Formula, Space group, Case, Functional, Remark, Result, measured
CH4N2Se, No. 113, -, r2SCAN+D3(BJ), -, average volume per atom 13.6 A^3/atom, -
PbGe2Cl6, No. 12, uniaxial strain ∥ [100]: -3%, rev-vdW-DF2, -, directional harmonic mean hole mass ⟨1/m_h*⟩⁻¹ 2.851 m_e, -
In3AlGaPAs4, C2, -4.5% biaxial strain in the (100) plane, GGA-PBEsol, -, strain energy per atom 32.36 meV atom⁻¹; mean in-plane stress σ_∥ (positive = tensile) -4.679 GPa, -
Cr5Ir, No. 123, +1.5% (001) biaxial strain, AM05, doubtful: the smearing may have much effect on the result, spin polarization near the Fermi level 0.96 %; largest atomic spin magnetic moment 0.178 μB, -
Ti2Cr2C3, C2/m, -, SevenNet-l3i5 (machine-learned potential), -, enthalpy of formation -0.56 eV/atom, -
TlSbTe2, R-3m, at 3 GPa, r²SCAN, -, unit-cell parameter a 4.379 Å; c-axis length 22.88 Å; ρ_calc 7.622 g/cm3; average distance from each atom to its closest neighbor 3.113 Å; minimum distance from Te to its nearest neighbors 3.056 Å; distance from tellurium to the furthest atom in its first coordination sphere 3.284 Å, "TlSbTe2 (CsCl2I type, R-3m) at ambient pressure: a = 4.425, c = 23.302 Å; TlSbTe2 (R-3m) at ambient pressure: density = 7.34 g/cm³ (X-ray density)"
SrRuO3, P63mc, at 5 GPa, vdW-DF3-opt2, -, density of electronic states g(E) within roughly 0.2 eV on either side of the Fermi level 0.676 states/eV per atom, -
Pt2ZnGa2, No. 164, -, GGA-PBEsol, -, bulk modulus B_0 157 GPa, -
TaAs, No. 225, -, HSE, -, elastic tensor component C44 22.40 GPa; Poisson's ratio (Voigt–Reuss–Hill average) 0.343, -
Sr2MnO3, No. 15, -, GGA-PBEsol, not the ground state, average volume per atom 15.2 A^3/atom, -
Sr2Zr2N5, No. 123, -, SG4, -, lowest optical phonon frequency at Γ (imaginary shown as negative) 75.81 1/cm, -
HfAgSiAs, No. 129, -, SOGGA, -, enthalpy of formation -0.53 eV/atom, -
Ti2VS4Te2, P3m1, -, rev-vdW-DF2, -, total magnetic moment per atom 0.11 μB/atom, -
CaIrO3-type MgGeO3, -, -0.5% (001) biaxial strain, rigid-ion Morse (force field), -, strain energy per atom 0.593 meV atom⁻¹; mean in-plane stress σ_∥ (positive = tensile) -2.072 GPa, -
CdS, No. 63, -, vdW-DF-C09, -, enthalpy of formation -0.60 eV/atom, "CdS (P63mc): formation enthalpy = -161.9 kJ/mol (single crystal, 298 K)"
Zr3Ni4, No. 139, -, AM05, -, calculated band-gap energy 0.00 eV, -
CdHfO3, No. 148, under 6 GPa, GGA-PBEsol, -, average volume per atom 12.4 A^3/atom, -
CaNi2Pd2Al6, No. 38, -, r2SCAN-L, -, density of electronic states g(E) within roughly 0.4 eV on either side of the Fermi level 0.379 states/eV per atom, -
CeAuOS, No. 67, -, SevenNet-0 (machine-learned potential), -, average volume per atom 18.3 A^3/atom, -
AuCdAlTe3, No. 8, -, GGA-PBEsol, -, mean bond length between the Au site and its 4 nearest neighbours 2.709 Å, -
Mn5In, No. 65, uniaxial strain ∥ [010]: +2%, r²SCAN, doubtful: it relaxed to a cell whose proportions differ from the given one's by over 8%, "density of electronic states g(E) within roughly 0.2 eV on either side of the Fermi level 0.526 states/eV per atom; spin polarization near the Fermi level -27.23 %; largest atomic spin magnetic moment 4.072 μB; strain energy per atom 1.058 meV atom⁻¹; σ (uniaxial, tension positive) 1.074 GPa", -
Ba2CoB2O6, No. 166, -, SCAN, -, spin polarization near the Fermi level -100 %; largest atomic spin magnetic moment 2.680 μB, -
NiAs-type AlAs, -, uniaxial strain ∥ [0001]: -1%, HSEsol+SOC, -, average volume per atom 17.6 A^3/atom, unstrained AlAs (F-43m): volume = 22.67 Å³/atom (diffraction)
AlB4N3P2, No. 160, -, TM, -, strong optical absorption onset E_onset at 10 μm⁻¹ 4.158 eV; reflectance at 589 nm 22.99 %; RI at 589 nm 2.842; imaginary refractive index (589 nm) 0.027; RI at 193 nm 3.510; imaginary refractive index (193 nm) 1.657, -